First-principles data

| Crystal | Symmetry | Case | experiment | Theory | Calculated energy gap [eV] |
|---|---|---|---|---|---|
| Tl3SbBr6 | Fm-3m | - | - | HSE06@PBE | 1.29 |
| orthorhombic AgH2OCl | Pmma | -1% biaxial strain in the (001) plane | - | HSE06 | 2.95 |
| monoclinic CeY3Rh4P4 | C2 | - | - | HSE06 | 0.00 |
| trigonal Fr2HfF6 | P-3m1 | - | - | PBEsol | 6.92 |
| MgScRhPt | P4/nmm | - | - | PBEsol | 0.00 |
| tetragonal Ti5Ru3 | P4/mmm | +1.6% biaxial strain in the (100) plane | - | HSE12s | 0.00 |
| monoclinic C4H9NO4Se | Pc | - | - | HSE06+D3 | 5.17 |
| monoclinic nickel monosilicide | C2/m | - | NiSi (Pnma): band gap = 0 eV (a metal, no gap) | HISS | 0.00 |